DFT results

compound	space group	case	experiment	functional	remark	result
ordered Ge0.5Sn0.5I2	-	freestanding sheet, +1.5% biaxial strain in its plane	-	PBE+D3(BJ)	-	E_vac − E_VBM 5.91 eV
InBAs2	#156	on the lattice of InBP2	-	DFT-PBEsol	-	nearest-neighbor distance averaged over all atoms 2.146 Å; mean first-shell distance at the As site 2.109 Å
CdSnPBi	R3m	on the lattice of CdSnPSb	-	WC	doubtful	average DOS within approximately ±0.2 eV of the Fermi level 0.058 states/eV per atom
matlockite (PbFCl)	-	-2.25% biaxial strain in the (001) plane	unstrained PbFCl (P4/nmm): optical gap 4.59 eV (single crystal, transmission edge)	GW (G₀W₀@LDA)	-	theoretical bandgap energy 5.21 eV
CrCo3Si4	#146	-	-	DFT-PBE	-	total magnetic moment per atom 0.11 μB/atom
Hf3S4Se2	-	freestanding sheet, -0.75% biaxial strain in its plane	-	DFT-PBE	-	CBM depth below vacuum 5.06 eV
HfTiCN	#123	-	-	PW91	-	ΔHf -1.40 eV per atom
ordered Ge0.25Si0.75O2	#71	at 8 GPa	-	DFT-PBEsol	-	lattice constant a 5.434 Å; lattice constant b 5.927 Å; unit-cell parameter c 5.971 Å; D_calc 4.920 g/cm³; nearest-neighbor distance averaged over all atoms 1.769 Å; minimum first-shell distance around O 1.753 Å
YAH (yttrium orthoaluminate)	-	-	-	GW (G₀W₀@PBE)	-	theoretical bandgap energy 5.39 eV
Zn2VGe2	Imm2	-	-	PET-OMat-S (machine-learned potential)	-	average volume per atom 17.3 Å3/atom
BiSbTe3	#160	+1.5% uniaxial strain along [1-100]	-	PBE+D3(BJ)	-	average transverse strain -0.492 %
SrCr2O4	Pmn21	-	-	PBE+U	-	largest atomic spin magnetic moment 2.920 μ_B
PtO2	-	sheet, +1.6% biaxial strain in its plane	-	DFT-PBEsol	-	nearest-neighbor distance averaged over all atoms 2.040 Å; height difference Δz between the highest and lowest atoms 1.806 Å; minimum first-shell distance around Pt 2.040 Å; maximum first-shell bond length around platinum 2.040 Å
CdAlS2Cl	#10	-	-	DFT-r2SCAN	-	me* 0.28 m0
CrFe3O6	#146	-	-	DFT-PBEsol	doubtful: it includes the strain energy of another functional's geometry	ΔHf -1.49 eV per atom
zinc gallium selenide	-	freestanding sheet	-	DFT-r2SCAN	-	theoretical direct gap Eg,dir 1.098 eV